{"formula": "CaO3 (calcium oxide)", "case": "(010) surface slab, thickness of about 9 Å, with substitution of the outermost O by Se", "xc": "HSE06 hybrid DFT", "E_vac − E_CBM [eV]": 3.6}
{"formula": "Nb2W2MoC5 (niobium tungsten molybdenum carbide)", "sg": "P3m1, trigonal", "case": "neutral tungsten antisite on the molybdenum site, relative to the pure elements, supercell of 40 atoms", "xc": "PET-MAD-S 1.6 (machine-learned potential)", "E_form [eV]": 0.0}
{"formula": "intermetallic RuRh2Pt", "sg": "I4/mmm, tetragonal", "case": "(100) slab, 9.5 Å thick film", "xc": "DFT-LDA", "DOS near E_F (about ±0.2 eV) [states/eV per atom]": 1.379}
{"formula": "Nb2WMoSe8 (niobium tungsten molybdenum selenide)", "sg": "P3m1, trigonal", "xc": "vdW-DF-cx", "DOS near E_F (about ±0.4 eV) [states/eV per atom]": 0.401}
{"formula": "CdPbAsP", "sg": "Cc, monoclinic", "case": "(010) slab, 4.3 Å thick film", "xc": "WC", "E_vac − E_CBM [eV]": 4.3}
{"formula": "CaCdO2", "sg": "P4/mmm", "xc": "DFT (PBEsol)", "DOS near E_F (about ±0.4 eV) [states/eV per atom]": 0.090}
{"formula": "cesium plutonyl chloride (Cs2PuO2Cl4)", "sg": "C2/m, monoclinic", "case": "(001) slab, 11.8 Å thick film", "xc": "r2SCAN meta-GGA", "largest local spin magnetic moment μ_spin [μB]": 2.254}
{"formula": "intermetallic MgY5Sc4", "sg": "P4/mmm, tetragonal", "case": "(101) slab, 10.2 Å thick film", "xc": "HSE06 hybrid DFT", "DOS near E_F (about ±0.2 eV) [states/eV per atom]": 1.138}
{"formula": "intermetallic TiCo5Al4", "sg": "P4/mmm, tetragonal", "case": "neutral titanium antisite on the aluminum site (next to 5 Al, 8 Co and 1 Ti), 40-atom simulation cell", "xc": "DFT (PBEsol)", "DOS near E_F (about ±0.4 eV) [states/eV per atom]": 0.646, "largest local spin magnetic moment μ_spin [μB]": 0.215}
{"formula": "Nb2CSSe", "case": "neutral niobium-site vacancy (6-fold site) in a sheet, 35-atom simulation cell", "xc": "HSE06 hybrid DFT", "DOS near E_F (about ±0.4 eV) [states/eV per atom]": 0.216}
{"formula": "Ti2CrCo", "sg": "Fm-3m", "case": "(110) surface, 8.4 Å film", "xc": "DFT (PBEsol)", "DOS near E_F (about ±0.2 eV) [states/eV per atom]": 1.055, "near-E_F spin polarization [%]": -23.51, "largest local spin magnetic moment μ_spin [μB]": 2.416}
{"formula": "Hf3S3Se2Te", "sg": "Cm, monoclinic", "case": "freestanding sheet, 1L", "xc": "DFT-LDA", "remark": "doubtful", "E_vac − E_CBM [eV]": 5.2}
{"formula": "HfNbNiSi2 (hafnium niobium nickel silicide)", "sg": "C2/m, monoclinic", "case": "neutral hafnium self-interstitial, relative to the pure elements, supercell of 30 atoms", "xc": "PET-OMat-S (machine-learned potential)", "E_form [eV]": 5.1}
{"formula": "SrAgIn2", "sg": "Cmcm", "case": "neutral Ag-on-In antisite, 32-atom cell, from the pure elements", "xc": "MACE-MPA-0 (machine-learned potential)", "E_form [eV]": 0.2}
{"formula": "Cs2TaOCl5", "sg": "I4mm, tetragonal", "case": "neutral oxygen-site vacancy, relative to the pure elements, supercell of 36 atoms", "xc": "r2SCAN meta-GGA", "E_form [eV]": 5.6}
{"formula": "intermetallic Ti2Mo6Al", "sg": "C2/m, monoclinic", "case": "(110) slab, 8.3 Å thick film", "xc": "MACE-MPA-0 (machine-learned potential)", "surface energy per unit area [J/m^2]": 2.8}
{"formula": "intermetallic Nb2PtPd9", "sg": "P4/mmm, tetragonal", "xc": "r2SCAN meta-GGA", "DOS near E_F (about ±0.4 eV) [states/eV per atom]": 0.461}
{"formula": "SrCuSF", "sg": "P4/nmm, tetragonal", "xc": "GLLB-SC", "calculated largest energy gap near the Fermi level [eV]": 3.557, "calculated E_LUMO − E_HOMO [eV]": 3.557, "measured": "band gap = 3.1 eV"}
{"formula": "Cs2AuCdO", "sg": "P21/m", "case": "(010) surface, 4.9 Å film", "xc": "HSE06 hybrid DFT", "ionization potential (IP) [eV]": 2.9}
{"formula": "intermetallic Rh3Al2Pt22", "sg": "P1, triclinic", "case": "near pair", "xc": "optPBE-vdW", "remark": "doubtful: it includes the strain energy of another functional's geometry", "E(pair) − E(isolated defects) [eV]": 0.177}
{"formula": "ferroelectric alpha-potassium tetrabromozincate", "sg": "P21, monoclinic", "xc": "r2SCAN meta-GGA", "calculated largest energy gap near the Fermi level [eV]": 4.433, "calculated E_LUMO − E_HOMO [eV]": 4.433}
{"formula": "La3YPtCu3", "sg": "Pmm2", "xc": "MACE-MPA-0 (machine-learned potential)", "G_H [GPa]": 14.54, "E_VRH [GPa]": 39.75, "highest zone-center phonon frequency of the computed cell [1/cm]": 130.8, "alloy formation enthalpy from the Pmm2 parent compounds Y4PtCu3 and La4PtCu3 [meV/atom]": 11.45, "Hill-averaged Poisson ratio": 0.367, "speed of sound (longitudinal, polycrystalline) [km s⁻¹]": 3.034}
{"formula": "UCoGe (uranium cobalt germanide)", "sg": "Pnma, orthorhombic", "case": "(010) slab, 6.5 Å thick film", "xc": "rVV10", "calculated VBM–CBM gap [eV]": 0.0, "measured": "bulk UCoGe (Pnma): band gap = 0 eV (a metal, no gap)"}
{"formula": "intermetallic MnCo2Ni4Pt", "sg": "Fmm2, orthorhombic", "xc": "r2SCAN meta-GGA", "mean bond length at the Pt site for 12-fold coordination [Å]": 2.552}